Compound	Space group	System	Functional	Remark	Result	experiment
AgCu8	C2/m	-	r2SCAN meta-GGA	-	ρ_calc 9.360 g/cm3; average distance from each atom to its closest neighbor 2.511 Å; lattice constant a 10.98 Å; lattice parameter b 3.636 Å; c-axis lattice parameter 5.770 Å; conventional unit-cell parameter β 108.3 °	-
Pd7Sn3	C2/m, No. 12	+3% isotropic strain within the (001) plane	r2SCAN meta-GGA	-	d_max from Sn to its first coordination shell 3.650 Å	-
PtFe2Ni5	Cmmm	-	r2SCAN-L	doubtful: it includes the strain energy of another functional's geometry	ΔEf -0.08 eV atom⁻¹	-
RbLiCdSe2	I-4m2	-	r2SCAN meta-GGA	-	CBM effective mass 0.21 m_0	-
MgTi3Ru4	R-3m, No. 166	biaxially strained by +2% in the (0001) plane, cell otherwise fixed	DFT (PBEsol)	-	density of states N(E) averaged over approximately EF ± 0.2 eV 0.689 states/eV per atom; energy relative to the unstrained structure 15.59 meV/atom; half-trace of the in-plane stress tensor (compression negative) 8.377 GPa	-
beta-silver aluminum oxide	-	-1% isotropic strain within the (001) plane	r2SCAN meta-GGA	-	lattice constant a 5.338 Å; lattice parameter b 6.899 Å; c-axis lattice parameter 5.476 Å; ρ_calc 5.496 g/cm3; average distance from each atom to its closest neighbor 1.900 Å; distance from oxygen to the closest atom in its first coordination shell 1.753 Å	AgAlO2 (Pna21): a = 5.431, b = 6.98, c = 5.375 Å (diffraction, on the paper's own axes)
Pd3InSn2	P4mm	-	rev-vdW-DF2	-	calculated band-gap energy 0.00 eV	-
PbCu3O4	Pc, No. 7	-	HSE06 hybrid DFT	-	magnetic moment per atom 0.24 Bohr magnetons per atom	-
C18H8N4O2	C2/m, No. 12	-	HSE06+D3(BJ)	doubtful	orientationally averaged effective hole mass (harmonic average) 1.842 m_0	-
Pb3Sn2HgTe6	C2/m, No. 12	-	HSE12	-	density of states N(E) averaged over approximately EF ± 0.4 eV 0.133 states/eV per atom	-
TaMoS2Se2	-	atomically thin sheet, uniaxial strain of +2% parallel to the shortest primitive vector	MACE-MPA-0 (machine-learned potential)	-	energy relative to the unstrained structure 3.034 meV/atom; uniaxial stress as force per unit width (positive for tension) 1.460 N/m	-
NbFePd4	Cmmm	-	PBEsol+DMFT	-	largest screened d-shell local moment in the paramagnetic phase 1.987 Bohr magnetons; largest instantaneous d-shell magnetic moment 2.437 Bohr magnetons	-